Simulation summary

When ordered Sc₂MnFeSi₁.₅Ge₀.₅ (Pm, No. 6) (-1.5% (010) biaxial strain) is calculated with r2SCAN, the magnetization M is 0.95 μB/atom.
We ran PBEsol on Ga₃Co₂ (P4̄c2, No. 116) (lattice fixed to that of Co₂Sn₃) (remark: doubtful) and found that its magnetization M is 0.08 μB/atom.
When Ag5CoAl4 (P4/mmm) is calculated with BEEF-vdW, the magnetization M is 0.14 μB/atom.
We ran HSE06+D3(BJ) on VTe₂ (R3m, No. 160) (1.5 GPa) and found that its magnetization M is 0.34 μB/atom.
When Pd₃Pt₃Fe (Cm, No. 8) (lattice fixed to that of FeCo₃Pd₃) is calculated with PBEsol, the magnetization M is 0.54 μB/atom.
We ran PBEsol on NiRhCo₆ (Pmm2, No. 25) and found that its magnetization M is 1.37 μB/atom.
We ran r2SCAN on TiCoRuNb (F4̄3m, No. 216) (remark: not the ground state) and found that its magnetization M is 0.44 μB/atom.
We ran r2SCAN on GaMnCo₂ (Pm3̄m, No. 221) and found that its magnetization M is 1.27 μB/atom. In experiments on GaMnCo2 (Fm-3m), the saturation moment per atom is 1.035 μB (5 K, magnetometry).
When Pd₂Ag₆Ru (Immm, No. 71) is calculated with r2SCAN (remark: doubtful), the magnetization M is 0.27 μB/atom.
We ran BEEF-vdW on Co₅Ti₃ (Cmmm, No. 65) (+0.5% uniaxial deformation along [001]) and found that its magnetization M is 0.10 μB/atom.
When CoRu₃MoTi₃ (P4mm, No. 99) (+1% (100) biaxial strain) is calculated with HSEsol, the magnetization M is 0.30 μB/atom.
When Al₁₁Cr₄ (P1̄, No. 2) (+3.6% [100] uniaxial strain, lateral dimensions fixed) is calculated with TM, the magnetization M is 0.33 μB/atom.
We ran PBEsol on Ti7In4 (R-3m) and found that its magnetization M is 0.04 μB/atom.
We ran BEEF-vdW on In₂Co₂Ir₂FeMn (P4̄m2, No. 115) and found that its magnetization M is 1.17 μB/atom.
When FeCoPd6 (P4/mmm) (at 7.5 GPa) is calculated with LDA, the magnetization M is 0.85 μB/atom.
When NiAg₂GeSe₄ (I4̄, No. 82) (AFM stacking of FM (110) layers) is calculated with r2SCAN (remark: doubtful), the magnetization M is 0.00 μB/atom.